DFT results

1. HfSb₂ (I4/mcm, no. 140): r2SCAN formation energy -0.46 eV/atom
2. LiZnCrF₆ (P4₂nm, no. 102): harmonic phonons (r²SCAN+U, with PBEsol+U's Born charges) lowest optical phonon at Γ (negative if imaginary) by r2SCAN+U 64 cm⁻¹, highest phonon at Γ without the LO shift by r2SCAN+U 624 cm⁻¹, lowest phonon among the waves that double the cell (negative if imaginary) by r2SCAN+U 54 cm⁻¹, most imaginary phonon (negative, or 0 if there is none) by r2SCAN+U 0 cm⁻¹, top of the phonon spectrum by r2SCAN+U 630 cm⁻¹, mean phonon frequency by r2SCAN+U 305 cm⁻¹
3. NaLuGe (F4̄3m, no. 216), temperature: 300, grain: 50: r2SCAN share of the heat-carrying phonons' scattering that is by four-phonon collisions at 300 K by the Boltzmann equation in r2SCAN 6 %, free path beyond which half of the heat is carried at 300 K by the Boltzmann equation in r2SCAN 401.7 nm, share of the lattice thermal conductivity in r2SCAN at 300 K that is left in grains of 50 nm 22 %
4. ordered CuGaSe₁.₅S₀.₅ (Fmm2, no. 42): HSE06 volume 21.3 Å³/atom
5. SiOTe (Cmc2₁, no. 36): HSE06 calculated band gap 2.81 eV
6. Pd2AuH2 (I4/mmm): r2SCAN volume 10.5 Å³/atom
7. Na₂Hg₃PbBi₄ (P4/mmm, no. 123): r2SCAN density 9.74 g/cm³, energy above competing phases 101 meV/atom, cohesive energy 1.62 eV/atom, states at Fermi level 0.37 per eV per atom
8. CuAgZn₄ (F4̄3m, no. 216): r2SCAN formation energy 0.02 eV/atom
9. RbNaMg2F6 (Cmc21): r2SCAN volume 12.6 Å³/atom
10. Na₂S₂O₅ (P2₁/m, no. 11): r2SCAN volume 13.8 Å³/atom; vs experimental value: Na2S2O5 (P21/c): volume 14.71 Å³/atom (153 K, diffraction)
11. SrGeS2 (P21/m), temperature: 300: PBEsol lattice thermal conductivity in its best direction at 300 K by the Boltzmann equation in PBEsol 6.44 W/(m K), lattice thermal conductivity in PBEsol at 300 K in the worst direction 2.22 W/(m K), ratio of the lattice thermal conductivity in PBEsol at 300 K in the best direction to that in the worst 2.9, mean lattice thermal conductivity with one isotope of each element at 300 K by the Boltzmann equation in PBEsol 4.29 W/(m K), mean width of the phonons, as a share of their frequency, at 300 K by the Boltzmann equation in PBEsol 2.2 %, free path beyond which half of the heat is carried at 300 K by the Boltzmann equation in PBEsol 29.3 nm
12. K2BaSnTe4 (I-42m): r²SCAN+rVV10 density 4.77 g/cm³, energy above competing phases 2 meV/atom, cohesive energy 3.35 eV/atom; vs experimental value: K2BaSnTe4 (cubic): density 4.745 g/cm³ (single crystal, calculated from X-ray cell)
13. PdPtP₄ (P2/m, no. 10): r²SCAN+rVV10 formation energy -0.58 eV/atom
14. K2Zn2AlAs3 (P3m1): r2SCAN highest vibration at Γ, without the longitudinal shift 353 cm⁻¹, frequency of the strongest Raman line 256 cm⁻¹, scattering efficiency of the strongest Raman line above 50 cm⁻¹ 1374.5 10⁻⁹ per cm and steradian, scattering efficiency of all the Raman lines above 50 cm⁻¹, longitudinal ones aside 2856.8 10⁻⁹ per cm and steradian, share of the strongest Raman line in the spectrum's area 48 %
15. LaCo2NiB2 (Cmmm): PBEsol volume 11.2 Å³/atom
16. TeO₂ (C2/c, no. 15): PBEsol volume 16.0 Å³/atom; vs experimental value: TeO2 (P41212): volume 14.70 Å³/atom (diffraction)